Calculations on Be₂Zn₂SeSTe₂ (space group P3m1, No. 156) with HSE06 yield a calculated band-gap energy of 1.89 eV.
Calculations on La2HgGeO6 (space group P4/mmm) with PBEsol yield an enthalpy of formation of -1.98 eV per atom.
With PET-OMat-S (machine-learned potential), we obtain for HfIr₃ (space group Pm-3m, No. 221) a polycrystalline longitudinal elastic wave velocity v_l of 4.883 km/s, a polycrystalline transverse sound velocity of 2.790 km/s and a Debye temperature (elastic) of 369.5 K.
Calculations on TaNbC₂ (space group R-3m, No. 166) with PBEsol (remark: without LO-TO splitting) yield a highest phonon wavenumber at q = 0 (without LO–TO splitting) of 675 cm^-1.
Calculations on vanadium-gallium (space group Cmmm, No. 65) with PBE yield an enthalpy of formation of -0.08 eV per atom.
Calculations on AuInCo₄Se₈ (space group F-43m, No. 216) with PBEsol yield a cell volume per atom of 19.0 Å³ per atom.
With PBE+D3(BJ), we obtain for aurous bromide (space group P4₂/ncm, No. 138) ((001) biaxial strain, ε = -1.2%) a strain component in the direction normal to (001) of 1.550 %.
Calculations on BaSrCo₂F₈ (space group P2₁/m, No. 11) with r2SCAN yield a net spin moment of 0.00 Bohr magnetons per atom.
Calculations on YSc (space group P-6m2, No. 187) (uniaxial strain ε = -0.75% along [0001]) with PBEsol yield a unit-cell edge length a of 3.452 Å, a c-axis lattice parameter of 5.278 Å, a D_calc of 4.082 g/cm3, an avg. NN distance r_NN of 3.307 Å, a d_min(Sc–first shell) of 3.307 Å and a longest Sc–neighbour distance in the first coordination sphere of 3.452 Å.
With HSE06@PBE, we obtain for a sheet of In2SbAsSe3Te3 a calculated band-gap energy of 0.87 eV.
With PBEsol, we obtain for elemental silicon (space group P6₃/mmc, No. 194) a lowest ω_opt(Γ) (< 0 if imaginary) of -89.03 cm^-1.
With PBEsol, we obtain for dilithium carbonate (space group C2/m, No. 12) a mean first-shell distance ⟨R⟩ for the Li site of 2.491 Å.
Calculations on In₂GaFeTe₆ (space group P-6m2, No. 187) with PBEsol yield a unit-cell edge length a of 4.431 Å, a c-axis lattice parameter of 17.39 Å, a D_calc of 6.295 g/cm3 and an avg. NN distance r_NN of 2.718 Å.
Calculations on Gd₂Pd₃Ge₂ (space group Pmma, No. 51) with PBE+U yield a net spin moment of 2.10 Bohr magnetons per atom.
Calculations on InGa2AlO6 (space group R3) with PBEsol (remark: doubtful) yield an orientationally averaged effective hole mass (harmonic average) of 1.504 m_0.
Calculations on MnFe₂CoNi₈ (space group C2/m, No. 12) (uniaxial strain ε = +1% along [100]) with SevenNet-0 (machine-learned potential) yield a cell volume per atom of 11.2 Å³ per atom.
With PBEsol, we obtain for Pb₂BiTaO₆ (space group Amm2, No. 38) ((100) biaxial strain, ε = +3%) a calculated band-gap energy of 1.89 eV.
With PBEsol, we obtain for In₄N₃As (space group Pmm2, No. 25) a unit-cell edge length a of 3.655 Å, a b of 7.523 Å, a c-axis lattice parameter of 5.244 Å, a D_calc of 6.636 g/cm3, an avg. NN distance r_NN of 2.227 Å and a d_min(In–first shell) of 2.158 Å.
Calculations on NaAuS₂ (space group I4₁/amd, No. 141) with PBEsol yield an enthalpy of formation of -0.40 eV per atom.
With MACE-MPA-0 (machine-learned potential), we obtain for Ba₂ZrHfO₆ (space group Fm-3m, No. 225) a cell volume per atom of 15.1 Å³ per atom.
With PBE+U, we obtain for CaNb₂V₂O₁₁ (space group R-3m, No. 166) a unit-cell edge length a of 5.653 Å and a c-axis lattice parameter of 26.06 Å.
Calculations on ZrTaHf₂N₄ (space group R-3m, No. 166) with PET-OMAD-S (machine-learned potential) yield an enthalpy of formation of -1.75 eV per atom.
Calculations on SnGe₅Si₂ (space group R3m, No. 160) ((0001) biaxial strain, ε = +1.5%) with LDA yield a D(E) averaged from about 0.2 eV below to about 0.2 eV above E_F of 0.027 states/eV per atom, an elastic strain energy of 5.052 meV/atom and a mean in-plane normal stress in the tension-positive convention of 2.389 GPa.
With optB88-vdW, we obtain for wurtzite mercury(II) sulfide a cell volume per atom of 27.0 Å³ per atom. Experimentally, HgS (F-43m) has a volume of 25.05 Å³/atom (diffraction).
Calculations on MgCd₂ (space group Fd-3m, No. 227) (at the lattice parameters of MgZn₂) with r2SCAN yield a bulk modulus B_0 of 230 GPa.
With PBEsol, we obtain for Ti₂ScBiO₆ (space group R3, No. 146) a cell volume per atom of 11.4 Å³ per atom.
With LDA, we obtain for TiVO₄ (space group I-4m2, No. 119) (at 12 GPa) a D(E) averaged from about 0.2 eV below to about 0.2 eV above E_F of 0.461 states/eV per atom, a spin polarization near the Fermi level of 71.34 % and a maximum spin magnetic moment on a single atom of 0.674 μ_B.
With PBE+D3(BJ), we obtain for MoSeTe (space group P3m1, No. 156) ((0001) biaxial strain, ε = -1.5%) a strain component in the direction normal to (0001) of 0.654 %.
Calculations on W₂MoC₃ (space group P-6m2, No. 187) with PET-OMat-S (machine-learned potential) yield an enthalpy of formation of -0.19 eV per atom.
With LDA, we obtain for NbWS₃Se (space group P3m1, No. 156) ((0001) biaxial strain, ε = +3%) a D(E) averaged from about 0.2 eV below to about 0.2 eV above E_F of 0.487 states/eV per atom.
Calculations on molybdic anhydride (space group Cmcm, No. 63) (uniaxial strain ε = +1.2% along [001]) with rev-vdW-DF2 yield a cell volume per atom of 12.7 Å³ per atom. When unstrained MoO3 (Pnma) is measured, the volume is 12.68 Å³/atom (diffraction).
Calculations on Sn2OF2 (space group C2/m) (+1.6% biaxial strain in the (100) plane) with rev-vdW-DF2 yield a calculated minimum direct band gap of 2.613 eV.